DFT results

Q: What does GW (G₀W₀@PBE) give for ordered PbS0.5Se0.5 (space group R-3m)?
A: The calculated direct gap E_g,dir is 0.636 eV.
Measurements on PbS0.5Se0.5 (alloy, Fm-3m) find a band gap of 0.33 eV (300 K).